Computed values

compound & symmetry & case & theory & computed band gap [eV] & observed \\
\hline
orthorhombic tantalum oxide Ta2O5 & Cmmm, No. 65 & started as Cmmm & PBE0@PBE & 4.63 & Ta2O5 (phase not stated): band gap = 4.0 eV (approximate) \\
cubic thallium chloride TlCl & F-43m, No. 216 & - & GW (G0W0 from PBE) & 5.20 & TlCl (Pm-3m): band gap = 3.22 eV (indirect) \\
cobalt oxide CoO2 & - & atomically thin sheet, +1.6% uniaxial strain in its plane, at right angles to a shortest lattice vector & LDA & 0.00 & - \\
rhombohedral indium aluminum oxide InAl3O6 & R3, No. 146 & +2.4% biaxial strain in the (0001) plane & GGA-PBEsol & 3.26 & - \\
zinc-blende BN & - & - & LDA & 4.41 & band gap = 6.4 eV (cubic) \\
trigonal ScGe2SbSe5 & P3m1, No. 156 & - & TASK & 0.86 & - \\
rhombohedral copper nickel titanium oxide CuNiTi2O6 & R3, No. 146 & - & GGA-PBE & 0.00 & - \\
hexagonal Sc2H3P3O9 & P63/m, No. 176 & +1.5% biaxial strain in the (0001) plane, other dimensions held & GGA-PBE & 4.60 & - \\
rhombohedral CsKPtCl3Br3 & R3m, No. 160 & on the lattice of CsRbPtCl3Br3 & GGA-PBEsol & 1.50 & - \\
Ta2HfTiO8 & Immm & - & GGA-PBEsol & 0.00 & - \\
HfMo2ReS8 & P3m1 & - & r²SCAN & 0.00 & - \\
rhombohedral PbZnSSe & R3m, No. 160 & - & B3LYP & 0.80 & - \\
sphalerite (ZnS) & - & +0.5% uniaxial strain along [110] & GGA-PBE & 1.99 & unstrained ZnS (zinc blende, F-43m): band gap = 3.7 eV \\
Hf5Zr2N7 & C2/m & +2% biaxial strain in the (010) plane, other dimensions held & GGA-PBE & 0.00 & - \\
GaB2N2P & P3m1 & - & HSE06@PBE & 1.39 & - \\
cubic RbPbBr3 & Pm-3m & - & SCAN & 1.89 & - \\
trigonal Al4Se3S & P3m1, No. 156 & +3% biaxial strain in the (0001) plane, other dimensions held & HSE06@PBE & 1.87 & - \\
LiF & Fm-3m & - & GW (G0W0 from PBE) & 13.55 & band gap = 14.4 eV \\
WO3 & P-421m & - & HSE06@PBE & 2.79 & WO3 (monoclinic): band gap = 2.6 eV (approximate value) \\
orthorhombic tungsten molybdenum sulfide WMoS4 & Pmma, No. 51 & on the lattice of WMoSe4 & HSE06@PBE & 1.09 & unstrained WMoS4 (alloy, P63/mmc): band gap = 1.4 eV (photoluminescence at ambient conditions) \\
In6Se5S & Cm & - & PBE+D3(BJ) & 0.39 & - \\
hexagonal nickel nitride Ni3N & P6322, No. 182 & - & r²SCAN & 0.00 & - \\
CaSrTi2O6 & Amm2 & -3% biaxial strain in the (001) plane, other dimensions held & PBE0 & 4.29 & - \\
rhombohedral Cd2SSe & R3m, No. 160 & - & GLLB-SC & 1.55 & - \\
β-quartz SiO2 & - & +2.4% biaxial strain in the (10-10) plane & HSE06@PBE & 7.33 & unstrained SiO2 (amorphous, fused silica): band gap = 9.0 eV (298 K) \\
tetragonal hafnium tungsten oxide HfWO5 & I4mm, No. 107 & at 4 GPa & LDA & 1.55 & - \\
rhombohedral SnGeTe2 & R-3m, No. 166 & - & B3LYP & 0.81 & - \\
monoclinic gallium aluminum oxide GaAlO3 & Cm, No. 8 & +3% uniaxial strain along [001] & rev-vdW-DF2 & 2.99 & GaAlO3 (alloy, R-3c): band gap = 6.45 eV (film, XPS energy-loss onset) \\
SrC2-II & C2/c, No. 15 & -3% uniaxial strain along [001] & optB88-vdW & 2.09 & - \\
α-SnS & Pnma, No. 62 & - & LDA & 0.46 & band gap = 1.09 eV (orthorhombic, 300 K) \\
Li3Al2Bi2 & C2/m & on the lattice of Li3Al2Sb2 & GGA-PBE & 0.00 & - \\
rutile MgF2 & - & - & HSE06@PBE & 9.34 & band gap = 12.2 eV \\